DFT results

Within HISS, a neutral native oxygen interstitial (O_{i}) in H2 O4 U1 (Cmce, no. 64) (simulation box of 56 atoms) is found to have a calculated widest band gap in the vicinity of the Fermi level of 4.829 eV and a calculated energy separation between the highest filled and lowest empty states of 4.829 eV.

Within hybrid DFT (HSE06), W3MoS3Te5 (P1) is found to have a calculated widest band gap in the vicinity of the Fermi level of 0.900 eV and a calculated energy separation between the highest filled and lowest empty states of 0.900 eV.

Experimentally, O1 Si1 Sr3 (Pnma) has an optical gap of 0.84 eV (from a Tauc plot for a direct gap, at room temperature, by diffuse reflectance, on a pressed powder). Within DFT-PBEsol, O1 Si1 Sr3 (Pnma, no. 62) is found to have a calculated widest band gap in the vicinity of the Fermi level of 0.281 eV and a calculated energy separation between the highest filled and lowest empty states of 0.281 eV.

Selenium-site antimony (SbSe) (6-fold site) in barium manganese zinc selenide BaMnZnSe3 (Cmcm, no. 63) (substituted fraction x = 1/18) was studied in r²SCAN50 (remark: not the ground state; doubtful), where its calculated widest band gap in the vicinity of the Fermi level equals 2.664 eV and its calculated energy separation between the highest filled and lowest empty states equals 2.664 eV.

Neutral nitrogen on the arsenic site (NAs) in Al4 As1 N1 P2 (Cm, no. 8) (simulation box of 32 atoms) was studied in vdW-DF2, where its calculated widest band gap in the vicinity of the Fermi level equals 0.395 eV and its calculated energy separation between the highest filled and lowest empty states equals 0.395 eV.

Experiment gives undoped Sr2SnO4 (Cmce) an optical gap of 4.6 eV (roughly, at an unstated temperature, by optical absorption). Tin-site tungsten (WSn) in strontium tin oxide Sr2SnO4 (P42/ncm, no. 138) (substituted fraction x = 1/4) was studied in TASK, where its calculated widest band gap in the vicinity of the Fermi level equals 3.034 eV and its calculated energy separation between the highest filled and lowest empty states equals 0.581 eV.

Ge substituting for C in Y2CBr2 (R-3m) (1 in 7) was studied in HSE06+D3(BJ), where its calculated widest band gap in the vicinity of the Fermi level equals 1.210 eV and its calculated energy separation between the highest filled and lowest empty states equals 1.210 eV.

Within SOGGA, a neutral vacant oxygen site (VO) (site 4 of 4) in O8 Si3 Ti1 (P3, no. 143) (simulation box of 36 atoms) is found to have a calculated widest band gap in the vicinity of the Fermi level of 3.966 eV and a calculated energy separation between the highest filled and lowest empty states of 3.966 eV.

Fr2RbNbTe4 (I-42m) was studied in hybrid DFT (HSE06), where its calculated widest band gap in the vicinity of the Fermi level equals 1.935 eV and its calculated energy separation between the highest filled and lowest empty states equals 1.935 eV.

A neutral vacant oxygen site (VO) (site 1 of 5) in lithium uranium molybdenum oxide Li2UMo2O10 (P-1, no. 2) (simulation box of 30 atoms) was studied in DFT-PBEsol, where its calculated widest band gap in the vicinity of the Fermi level equals 1.821 eV and its calculated energy separation between the highest filled and lowest empty states equals 0.728 eV.

Experimentally, Ga0.75Al0.25As (alloy, F-43m) has a band gap of 1.81 eV (film, 300 K, direct, reflectivity). Arsenic-site sulfur (SAs) (next to 2 Al and 2 Ga) in ordered Ga0.75Al0.25As (P-4m2, no. 115) (substituted fraction x = 1/16) was studied in hybrid DFT (HSE06), where its calculated widest band gap in the vicinity of the Fermi level equals 1.377 eV and its calculated energy separation between the highest filled and lowest empty states equals 0.000 eV.

Within DFT (LDA), the hafnium tin platinum sulfide HfSn2Pt2S10 (P3m1, no. 156) is found to have a calculated widest band gap in the vicinity of the Fermi level of 0.264 eV and a calculated energy separation between the highest filled and lowest empty states of 0.264 eV.

Within GAM, a neutral vacant iodine site (VI) in Br4 I2 Rb2 Te1 (I4/m, no. 87) (simulation box of 36 atoms) (remark: doubtful) is found to have a calculated widest band gap in the vicinity of the Fermi level of 0.846 eV.

Scandium-site lead (PbSc) in scandium gallium oxide Sc3GaO6 (R-3, no. 148) (substituted fraction x = 1/12) was studied in DSH, where its calculated widest band gap in the vicinity of the Fermi level equals 2.719 eV, its calculated energy separation between the highest filled and lowest empty states equals 2.000 eV, its net μ_spin per cell equals 1 μB and its largest local magnetic moment (spin contribution) equals 0.218 μB.

S substituting for Te in BeCd3Te4 (P-43m) (1 in 16) was studied in hybrid DFT (HSE06), where its calculated widest band gap in the vicinity of the Fermi level equals 1.952 eV and its calculated energy separation between the highest filled and lowest empty states equals 1.952 eV.

When undoped YInO3 (P63cm) is measured, the band gap is 3.8 eV (powder, diffuse reflectance edge). Yttrium-site calcium (CaY) (site 2 of 2) in h-YInO3 (substituted fraction x = 1/6) was studied in HLE17, where its calculated widest band gap in the vicinity of the Fermi level equals 2.899 eV and its calculated energy separation between the highest filled and lowest empty states equals 0.023 eV.

Within DD-r²SCANH, a neutral vacant aluminum site (VAl) in ordered In0.25Ga0.5Al0.25P (I-4, no. 82) (simulation box of 40 atoms) is found to have a calculated widest band gap in the vicinity of the Fermi level of 1.425 eV, a calculated energy separation between the highest filled and lowest empty states of 0.639 eV, a net μ_spin per cell of 3 μB and a largest local magnetic moment (spin contribution) of 0.368 μB.

Within DFT (LDA), a neutral native tellurium interstitial (Te_{i}) in ordered Cd0.2Zn0.8Te (I-4, no. 82) (simulation box of 30 atoms) is found to have a calculated widest band gap in the vicinity of the Fermi level of 0.871 eV and a calculated energy separation between the highest filled and lowest empty states of 0.871 eV.

Within DFT (r2SCAN), In substituting for Cd in Cu2CdO4 (I41/a) (1 in 4) is found to have a calculated widest band gap in the vicinity of the Fermi level of 0.606 eV and a calculated energy separation between the highest filled and lowest empty states of 0.000 eV.

As measured, undoped BeS (F-43m) has a band gap of 5.5 eV. Beryllium-site antimony (SbBe) in zincblende BeS (F-43m, no. 216) (substituted fraction x = 1/16) was studied in hybrid DFT (HSE06), where its calculated widest band gap in the vicinity of the Fermi level equals 1.848 eV and its calculated energy separation between the highest filled and lowest empty states equals 0.000 eV.

Hg1 S1 Se2 Zn2 (Cm, no. 8) was studied in HSEsol, where its calculated widest band gap in the vicinity of the Fermi level equals 1.310 eV and its calculated energy separation between the highest filled and lowest empty states equals 1.310 eV.

Within hybrid DFT (HSE06), P1 Sb1 Sn1 Zn1 (Cc, no. 9) is found to have a calculated widest band gap in the vicinity of the Fermi level of 0.944 eV and a calculated energy separation between the highest filled and lowest empty states of 0.944 eV.

the gallium aluminum arsenide Ga6AlAs7 (Imm2, no. 44) was studied in hybrid DFT (HSE06), where its calculated widest band gap in the vicinity of the Fermi level equals 1.542 eV and its calculated energy separation between the highest filled and lowest empty states equals 1.542 eV.

As measured, SnS1.2Se0.8 (alloy, P-3m1) has an optical gap of 1.71 eV (300 K, piezoreflectance). Within DD-r²SCANH, ordered SnS1.2Se0.8 (Cm, no. 8) is found to have a calculated widest band gap in the vicinity of the Fermi level of 1.763 eV and a calculated energy separation between the highest filled and lowest empty states of 1.763 eV.

Within DFT-PBEsol, H4Mn2P2SO9 (P1) (far pair) (remark: not the ground state) is found to have a calculated widest band gap in the vicinity of the Fermi level of 0.468 eV and a calculated energy separation between the highest filled and lowest empty states of 0.148 eV.

Tin-site copper (CuSn) in ordered Pb3SnS3.5Se0.5 (Pmmm, no. 47) (substituted fraction x = 1/4) was studied in hybrid DFT (HSE06), where its calculated widest band gap in the vicinity of the Fermi level equals 0.642 eV and its calculated energy separation between the highest filled and lowest empty states equals 0.000 eV.

Lithium-site arsenic (AsLi) in lithium niobium oxide LiNbO2 (P63/mmc, no. 194) (substituted fraction x = 1/8) was studied in DFT (LDA), where its calculated widest band gap in the vicinity of the Fermi level equals 0.304 eV and its calculated energy separation between the highest filled and lowest empty states equals 0.304 eV.

Within DFT-PBEsol, selenium-site arsenic (AsSe) in a sheet of hafnium selenide HfSe2 (substituted fraction x = 1/32) is found to have a calculated widest band gap in the vicinity of the Fermi level of 0.320 eV and a calculated energy separation between the highest filled and lowest empty states of 0.000 eV.

As1 Cu1 O4 (I-4, no. 82) was studied in hybrid DFT (HSE06), where its calculated widest band gap in the vicinity of the Fermi level equals 3.025 eV and its calculated energy separation between the highest filled and lowest empty states equals 2.434 eV.

ordered Ga0.75Al0.25P0.5As0.5 (Pm, no. 6) was studied in PBEsol+D3(BJ), where its calculated widest band gap in the vicinity of the Fermi level equals 1.284 eV and its calculated energy separation between the highest filled and lowest empty states equals 1.284 eV.

Within r²SCAN0, the indium aluminum phosphide In4Al3P7 (R3m, no. 160) is found to have a calculated widest band gap in the vicinity of the Fermi level of 2.613 eV and a calculated energy separation between the highest filled and lowest empty states of 2.613 eV.

Measurements on undoped AgGaS2 (I-42d) find a band gap of 2.75 eV (298 K). Within hybrid DFT (HSE06), silver-site bismuth (BiAg) in chalcopyrite AgGaS2 (12.5% Bi substitution) is found to have a calculated widest band gap in the vicinity of the Fermi level of 1.326 eV and a calculated energy separation between the highest filled and lowest empty states of 0.522 eV.